Computed values

SevenNet-0 (machine-learned potential) run on Au-Pd-Sn compound Au5PdSn6 in P-3m1, #164 finished: elastic tensor component C44 = 12.66 GPa
PET-OMat-S (machine-learned potential) run on AgNiSn in I4/mmm finished: elastic tensor component C44 = 36.77 GPa, Hill-averaged Poisson ratio = 0.346
PET-MAD-S 1.6 (machine-learned potential) run on Sn3Si5 in P3m1 finished: elastic tensor component C44 = 28.82 GPa
PET-OMat-S (machine-learned potential) run on ordered CoP0.5Sb0.5 in P-6m2, #187 finished: elastic tensor component C44 = 59.17 GPa, Hill-averaged Poisson ratio = 0.354, polycrystalline longitudinal sound velocity = 5.311 km s⁻¹, transverse wave speed cT in a polycrystalline solid = 2.527 km s⁻¹, Debye temperature ΘD from the average sound velocity = 346.9 K
PET-OMat-S (machine-learned potential) run on Ag3BiS3 (silver bismuth sulfide) in R3c, #161 finished: elastic tensor component C44 = 7.54 GPa, Hill-averaged Poisson ratio = 0.349, polycrystalline longitudinal sound velocity = 2.265 km s⁻¹, transverse wave speed cT in a polycrystalline solid = 1.089 km s⁻¹, Debye temperature ΘD from the average sound velocity = 127.0 K
MACE-MPA-0 (machine-learned potential) run on Nb-Fe-Pt compound Nb2FePt3 in R-3m, #166 (remark: not the ground state) finished: elastic tensor component C44 = 97.30 GPa, Hill-averaged Poisson ratio = 0.283, polycrystalline longitudinal sound velocity = 4.973 km s⁻¹, transverse wave speed cT in a polycrystalline solid = 2.734 km s⁻¹, Debye temperature ΘD from the average sound velocity = 360.1 K
PET-MAD-S 1.6 (machine-learned potential) run on Pb3C2Ge in P3m1, #156 finished: elastic tensor component C44 = 25.25 GPa, Hill-averaged Poisson ratio = 0.301, polycrystalline longitudinal sound velocity = 3.317 km s⁻¹, transverse wave speed cT in a polycrystalline solid = 1.771 km s⁻¹, Debye temperature ΘD from the average sound velocity = 207.2 K
PET-OMat-S (machine-learned potential) run on Ru-Cu compound RuCu3 in P4/mmm, #123 finished: elastic tensor component C44 = 90.01 GPa, Hill-averaged Poisson ratio = 0.360, polycrystalline longitudinal sound velocity = 4.999 km s⁻¹, transverse wave speed cT in a polycrystalline solid = 2.337 km s⁻¹, Debye temperature ΘD from the average sound velocity = 338.2 K
PET-OMat-S (machine-learned potential) run on Fe3PtSiS2 in R-3m, #166 (remark: doubtful: it relaxed to a cell whose proportions differ from the given one's by over 8%) finished: elastic tensor component C44 = 74.23 GPa
GFN1-xTB (tight binding) run on ordered Sn0.0625Ge0.5625Si0.375 in P3m1, #156 finished: elastic tensor component C44 = 27.77 GPa
PET-OMAD-S (machine-learned potential) run on PtLiO6Cl in P312, #149 finished: elastic tensor component C44 = 5.10 GPa, Hill-averaged Poisson ratio = 0.344
SevenNet-0 (machine-learned potential) run on AlN (aluminum nitride) finished: elastic tensor component C44 = 98.57 GPa [observed: C44 = 118 GPa]
MACE-MPA-0 (machine-learned potential) run on MoMn6Co in P-6m2 finished: elastic tensor component C44 = 34.16 GPa, Hill-averaged Poisson ratio = 0.357, polycrystalline longitudinal sound velocity = 4.859 km s⁻¹, transverse wave speed cT in a polycrystalline solid = 2.289 km s⁻¹, Debye temperature ΘD from the average sound velocity = 339.6 K
PBE run on rutile SnO2 finished: elastic tensor component C44 = 84.90 GPa, Hill-averaged Poisson ratio = 0.291, polycrystalline longitudinal sound velocity = 6.567 km s⁻¹, transverse wave speed cT in a polycrystalline solid = 3.568 km s⁻¹, Debye temperature ΘD from the average sound velocity = 509.4 K [observed: C44 = 103.1 GPa (cassiterite (rutile structure), 298 K), Poisson's ratio = 0.294 (rutile, 298 K, Hill average from single-crystal constants, ultrasonic pulse), longitudinal speed of sound = 6.91 km/s (rutile, polycrystal), transverse speed of sound = 3.84 km/s (rutile), Debye temperature = 555 K (single crystal, from elastic constants, from ultrasonic elastic constants)]
SevenNet-0 (machine-learned potential) run on LaNbInC (lanthanum niobium indium carbide) in P6_3mc, #186 finished: elastic tensor component C44 = 34.64 GPa
MACE-MPA-0 (machine-learned potential) run on Mg2SnCdS4 in P4/mmm finished: elastic tensor component C44 = 22.78 GPa
r²SCAN run on D03 Cu3Al in Fm-3m finished: elastic tensor component C44 = 118.3 GPa, Hill-averaged Poisson ratio = 0.370
PBE+D3 run on ordered Sn0.5Ge0.25Si0.25 in P-4m2, #115 (remark: doubtful) finished: elastic tensor component C44 = 37.58 GPa, Hill-averaged Poisson ratio = 0.251, HV (empirical estimate) = 4.490 GPa, polycrystalline longitudinal sound velocity = 4.283 km s⁻¹, transverse wave speed cT in a polycrystalline solid = 2.469 km s⁻¹, Debye temperature ΘD from the average sound velocity = 266.3 K
PET-OMat-S (machine-learned potential) run on ErNbC2 in R-3m finished: elastic tensor component C44 = 161.4 GPa, Hill-averaged Poisson ratio = 0.210, polycrystalline longitudinal sound velocity = 6.621 km s⁻¹, transverse wave speed cT in a polycrystalline solid = 4.009 km s⁻¹, Debye temperature ΘD from the average sound velocity = 560.1 K
SevenNet-l3i5 (machine-learned potential) run on Mn2HgSeTe2 in P3m1, #156 (remark: not the ground state) finished: elastic tensor component C44 = 9.89 GPa
PET-OMAD-S (machine-learned potential) run on BaBr2 in P-62m, on the lattice of BaCl2 finished: elastic tensor component C44 = 25.38 GPa
SCAN run on Au finished: elastic tensor component C44 = 19.78 GPa [observed: C44 = 42 GPa (fcc)]
MACE-MPA-0 (machine-learned potential) run on Sr2RhO2S2 in I4/mmm finished: elastic tensor component C44 = 15.49 GPa
SevenNet-l3i5 (machine-learned potential) run on Mn-Fe-Ni compound Mn3FeNi12 in P4/mmm, #123 finished: elastic tensor component C44 = 101.5 GPa
PET-OMat-S (machine-learned potential) run on NbSiP in P4/nmm finished: elastic tensor component C44 = 86.46 GPa, Hill-averaged Poisson ratio = 0.240, polycrystalline longitudinal sound velocity = 7.608 km s⁻¹, transverse wave speed cT in a polycrystalline solid = 4.449 km s⁻¹, Debye temperature ΘD from the average sound velocity = 591.2 K
MACE-MPA-0 (machine-learned potential) run on Ta2VN3 (tantalum vanadium nitride) in P-6, #174 finished: elastic tensor component C44 = 76.50 GPa
LAK run on Pt finished: elastic tensor component C44 = 33.97 GPa, Hill-averaged Poisson ratio = 0.427, polycrystalline longitudinal sound velocity = 3.523 km s⁻¹, transverse wave speed cT in a polycrystalline solid = 1.259 km s⁻¹, Debye temperature ΘD from the average sound velocity = 168.7 K [observed: C44 = 76 GPa (fcc), Poisson's ratio = 0.39 (fcc, 293 K), longitudinal speed of sound = 3.96 km/s (polycrystal, 293 K), transverse speed of sound = 1730 m/s (293 K), Debye temperature = 225 K (fcc, 298 K)]
MACE-MPA-0 (machine-learned potential) run on La-Co compound La7Co3 in P6_3mc, #186 finished: elastic tensor component C44 = 14.30 GPa, Hill-averaged Poisson ratio = 0.343, polycrystalline longitudinal sound velocity = 3.011 km s⁻¹, transverse wave speed cT in a polycrystalline solid = 1.471 km s⁻¹, Debye temperature ΘD from the average sound velocity = 162.3 K
SevenNet-0 (machine-learned potential) run on Nb2Se5 (niobium selenide) in I4/mmm, #139 finished: elastic tensor component C44 = 7.36 GPa
PET-OMat-S (machine-learned potential) run on A-type Lu2O3 finished: elastic tensor component C44 = 84.66 GPa, Hill-averaged Poisson ratio = 0.367, polycrystalline longitudinal sound velocity = 4.582 km s⁻¹, transverse wave speed cT in a polycrystalline solid = 2.101 km s⁻¹, Debye temperature ΘD from the average sound velocity = 302.4 K [observed: Lu2O3 (Ia-3): Poisson's ratio = 0.287 (293 K); Lu2O3 (Mn2O3 type, Ia-3): longitudinal speed of sound = 5.073 km/s (polycrystal, 293 K, 96% dense, resonance), transverse speed of sound = 2.772 km/s (polycrystal, 293 K, 96% dense, resonance), Debye temperature = 376.1 K (polycrystal, 293 K, from elastic constants, 96% dense)]
PET-OMAD-S (machine-learned potential) run on CdZn7Te8 in R3m finished: elastic tensor component C44 = 18.97 GPa, Hill-averaged Poisson ratio = 0.305, polycrystalline longitudinal sound velocity = 3.635 km s⁻¹, transverse wave speed cT in a polycrystalline solid = 1.927 km s⁻¹, Debye temperature ΘD from the average sound velocity = 209.3 K
MACE-MPA-0+D3(BJ) (machine-learned potential) run on ScTaO4 (scandium tantalum oxide) in I-4m2, #119 finished: elastic tensor component C44 = 38.43 GPa, Hill-averaged Poisson ratio = 0.354, polycrystalline longitudinal sound velocity = 6.384 km s⁻¹, transverse wave speed cT in a polycrystalline solid = 3.038 km s⁻¹, Debye temperature ΘD from the average sound velocity = 429.4 K